First-principles data

La4NiC in Cmcm, orthorhombic; DFT (r2SCAN); net moment: 0.00 μB per atom
La2Os2I in P-6m2, hexagonal; DFT (r2SCAN); calculated band gap: 0.00 eV [experiment: La2Os2I (P63/mmc): band gap 0 eV (a metal, no gap)]
BaBe3O4 in P-62c, hexagonal; r2SCAN+rVV10; volume: 10.7 Å³ per atom
Pd3Au/Pd(111) (ε = +0.7%, T = 60 °C); VASP (RPBE); d-band centre: -1.48 eV; lowest exchange energy with the second layer: 0.36 eV; CO adsorption energy: -1.62 eV; CO coverage: 0.50 ML
F/Si4/H slab under 1% compressive strain at an electron density of 1.5×10¹³ cm⁻²; VASP (PBE, rigid bands); Stark shift of the gap: 32 meV
Ca3Ni8Ag in R3m, rhombohedral; DFT (r2SCAN); energy of formation: -0.08 eV per atom
Ca2Ir5B2As in P4/mbm; DFT (r2SCAN); energy of formation: -0.49 eV per atom
K5NO4(NO3)2 in Imm2, orthorhombic; DFT (r2SCAN); energy of formation: -1.05 eV per atom
Si: silicon with 3 B and 1 Ga added, and 3 Si removed, in charge state −1, structure b48329; our DFT code (PBEsol); energy from the start: 0.82 eV
KTh4Si5 in Cmcm; DFT (PBE); energy of formation: -0.53 eV per atom
As center in Al13Ga23N36; VASP (PBE+U); level above the valence edge: 0.4608 eV; log10 of the hole capture coefficient: -6.72 cm³/s; DLTS peak temperature: 224 K; luminescence energy: 3.29 eV
ThAu2Hg in Cmcm; DFT (r2SCAN); volume: 22.5 Å³ per atom
(001)-oriented GdZrSb surface in I4/mmm, tetragonal; DFT (r2SCAN); barrier to splitting adsorbed H2 in r2SCAN: 0.56 eV; barrier to splitting gaseous H2 in r2SCAN: 0.45 eV; energy of H2's fragments side by side in r2SCAN: -0.39 eV; transition-state energy for splitting H2 in r2SCAN: 0.45 eV; adsorption energy of whole H2 in r2SCAN: -0.11 eV
L12 CrCo3; DFT (PBE); net moment: 0.21 μB per atom
ZnAl2Se4 in Fd-3m, (111) surface; band alignment in G0W0 (on r2SCAN's bands); ionisation energy by G0W0 at the most stable face: 7.80 eV; electron affinity by G0W0: 4.76 eV
Li2MgS2 in P-3m1, trigonal; hybrid DFT (HSE06); calculated least direct gap: 4.74 eV
NdCoC2 in Amm2, orthorhombic; DFT (r2SCAN); volume: 13.0 Å³ per atom
(001)-oriented Ba3Cu6Sn2Sb4 surface in I4/mmm, tetragonal; DFT (r2SCAN); surface energy: 0.65 J/m²
UZrSi in P4/nmm; DFT (r2SCAN); volume: 19.3 Å³ per atom
(100)-oriented Sc2ZrAl surface in I4/mmm, tetragonal; DFT (PBE); surface energy: 1.42 J/m²
rock-salt NbC in Fm-3m, (100) surface; r2SCAN+rVV10; surface energy: 1.86 J/m² [experiment: NbC (Fm-3m): mean surface energy 2.35 J/m²]
caesium antimony bromide in P-3m1, trigonal; r2SCAN+rVV10; density: 4.40 g/cm³; energy above competing phases: -34 meV/atom; cohesive energy: 2.87 eV/atom
GaN: the GaN(10−10) surface with 2 Cl and 1 H added, structure d99123; DFT (r2SCAN); energy from the start: -0.27 eV
Ag(100)|NiO|NiO at −0.5% strain; our DFT code (PBE); work function: 4.17 eV; ordering energy: 116 meV; film's stress: 2.89 N/m; work of separation: 0.798 J/m²
V3AlN in Cmcm; DFT (r2SCAN); density: 5.40 g/cm³; cohesive energy: 5.21 eV/atom; states at Fermi level: 0.707 per eV per atom
Th3Ni4I in P-6m2, hexagonal; r2SCAN+rVV10; energy of formation: -0.55 eV per atom
Mg2Hf3 in P-3m1, trigonal; DFT (r2SCAN); net moment: 0.00 μB per atom
(001)-oriented TmCuS2 surface in P2/m, monoclinic; DFT (r2SCAN) (remark: 4f levels left out); ionization potential: 5.26 eV
NaPaF6 in P42/m, tetragonal; DFT (r2SCAN); energy of formation: -3.85 eV per atom
Pr3ZnPO4 in P-3m1; DFT (r2SCAN); energy of formation: -2.80 eV per atom
(10-11)-oriented MgBe2N2 surface in P-3m1, trigonal; r2SCAN+rVV10; surface energy: 1.43 J/m²
defect chalcopyrite HgGa2S4 in I-4; evGW0; calculated band gap: 3.19 eV [experiment: band gap 2.84 eV]